DFT results

ordered Ga0.25Al0.75As [R3m, rhombohedral] / GFN1-xTB (tight binding) / volume 22.3 Å3/atom
SiO2 [P6222], -1.2% biaxial strain in the (0001) plane / PBE (remark: without LO-TO splitting) / highest phonon wavenumber at q = 0 (without LO–TO splitting) 1175 cm^-1 [lab value: unstrained SiO2 (rutile (stishovite), P42/mnm): highest zone-centre phonon = 967 cm⁻¹ (Raman scattering)]